First-principles data

SnGeSi2O8 [Imm2]; HSE06@PBE; calculated band-gap energy: 4.56 eV
In2PSb [R3m], (11-20) facet, film 6.5 angstroms in thickness; PBEsol; ionization potential (IP): 4.87 eV
wurtzite zinc oxide, (10-10) facet, film 8.4 angstroms in thickness; LDA; ionization potential (IP): 6.20 eV [experimental value: ionisation energy = 7.82 eV ((10-10) face)]
zinc-blende gallium nitride [F-43m], neutral N vacancy, Ga-rich case, periodic cell with 32 atoms; WC (remark: doubtful: it includes the strain energy of another functional's geometry); E_form: 2.74 eV
TiSn2S6 [P-3m1], vanadium dopant on a Ti site, 1 of 4 replaced; PBE+D3(BJ) (remark: doubtful); net spin magnetisation per cell: 1 μB
Mn2Sb (dimanganese antimonide) [P4/nmm], (100) facet, film 3.9 angstroms in thickness; RPBE (remark: not the ground state); D(E) averaged from about 0.2 eV below to about 0.2 eV above EF: 0.911 states/eV per atom; spin polarization around the Fermi energy: -17.97 %; maximum site-projected spin moment: 3.563 μB
SrRuO3 (SRO) [Pnma], (001) facet, film 11.1 angstroms in thickness; PBE+rVV10L; D(E) averaged from about 0.2 eV below to about 0.2 eV above EF: 0.935 states/eV per atom
FeSi-type manganese monosilicide, (001) facet, film 4.5 angstroms in thickness; PBE; D(E) averaged from about 0.2 eV below to about 0.2 eV above EF: 0.635 states/eV per atom; spin polarization around the Fermi energy: -19.52 %; maximum site-projected spin moment: 2.741 μB
Al2NP [R3m], (11-20) facet, film 3.5 angstroms in thickness; PBEsol; calculated band-gap energy: 2.66 eV
rhombohedral bismuth ferrite [R3c]; r2SCAN+rVV10; maximum site-projected spin moment: 3.969 μB [experimental value: ordered moment = 3.75 μB (R3c, for Fe)]
OsS2 (osmium disulfide) [Pnnm]; r2SCAN; calculated Eg (direct): 0.850 eV
Pd [Fm-3m], In substituting for Pd, 1 in 27; r2SCAN; a: 3.925 Å; average distance from the impurity site to the 12 nearest atoms: 2.782 Å; relative change in volume per atom: 1.022 %